Sr5AgGa2 (I4/mcm), (101) surface, ending in Ga over Sr and Sr by r²SCAN → E_vac − EF 2.79 eV
SrCa₈As₆ (R3̄), manganese-for-calcium substitution, site 18f at 0.0 0.34 0.78 by r2SCAN+rVV10 with HSE06 band edges (remark: further charges may be stable) → (1-/0) defect level above the top of the valence band 2.00 eV, (1-/0) defect level below the bottom of the conduction band 0.04 eV
rock-salt NaBr, (110)-oriented surface, terminated by half a layer of NaBr, with NaBr beneath, from the bulk band edges by r2SCAN+rVV10 → electron affinity χ 1.62 eV [measured: NaBr (Fm-3m): electron affinity 0.4 eV (experimental parameter quoted from the review by Poole et al.)]
Li2TcI6 (R-3) by r2SCAN+rVV10 → volume 32.2 Å³/atom
B-Ta₂O₅, (100)-oriented surface, O-terminated, with Ta beneath, from the bulk band edges by HSE06 → E_vac − E_VBM 8.91 eV
MgV2O6 (C2/c), (110) surface, ending in O (out of VO) over V (out of VO) and O, from the bulk band edges by HSE06 → E_vac − E_VBM 9.95 eV
AgCuCdSiTe4 (I-4), In on Cd's site, in the growth that favours it most by r2SCAN+rVV10 with HSE06 band edges → defect formation enthalpy with the Fermi energy at midgap 0.69 eV
Ru₉Zn₇Sb₈ (Fm3̄m), isolated Te solute atom by r²SCAN (remark: it replaces Sb) → heat of solution ΔH_sol at the solubility limit 0.40 eV, volume change of the host lattice -0.1 Å³ per solute atom
SnNb₂O₆ (C2/c), vacancy-mediated oxygen self-diffusion, ion charge: -2, path: the easiest that leads in all three directions by r2SCAN on a learned potential's paths → migration barrier Em for 3D percolation 1.78 eV
BaGaAlSe4 (P4/nbm), (210) surface, ending in BaSe (out of BaGaAlSe2) over Se, GaAlSe (out of BaGaAlSe2) and Se, from the bulk band edges by HSE06 → E_vac − E_VBM 5.11 eV
Zr₀.₉₇₅Ge₀.₀₂₅O₂ (P2₁/c), random substitutional alloy by r²SCAN → ⟨dNN(Zr–O)⟩ 2.16 angstrom, ⟨dNN(Ge–O)⟩ 2.09 angstrom
YCuSe2 (P2/m), As on Se's site, site 2n at 0.26 0.5 0.17 by HSE06 → (1-/0) defect level above the top of the valence band 0.45 eV, (1-/0) defect level below the bottom of the conduction band 1.16 eV
Zn₂(SeO₃)Cl₂ (P2₁/c) by r2SCAN+rVV10 → exfoliation energy 14.2 meV Å⁻², energy of exfoliation 34 meV per atom, monolayer ionization energy 7.79 eV, electron affinity EEA of the free-standing monolayer 3.07 eV, layer thickness between outermost atomic planes 5.86 angstrom
monoclinic HfO2 (P21/c), Ba on Hf's site next to Si on Hf's site by HSE06 (remark: the host may rearrange around Ba_Hf–Si_Hf(+1); a lower state of Ba_Hf–Si_Hf(+1) may be missing; the host may rearrange around Ba_Hf(+1); a lower state of Ba_Hf(+1) may be missing) → Eb (Fermi level at the host's own trapped hole's level, energy cost of separating the pair) 1.46 eV
BZT (Ba₃ZnTa₂O₉), (101̄1)-oriented surface, terminated by half a layer of ZnO₂, with BaO beneath by r²SCAN → filled surface-state position with respect to the VB maximum 0.43 eV, onset of empty surface states below the bulk CB edge 0.45 eV, half the trace of the surface stress tensor (tensile positive) -0.5 N/m
CdGe₀.₁₂₅Si₀.₈₇₅As₂ (I4̄2d), random substitutional alloy by HSE06 → computed bandgap bowing coefficient b 0.27 eV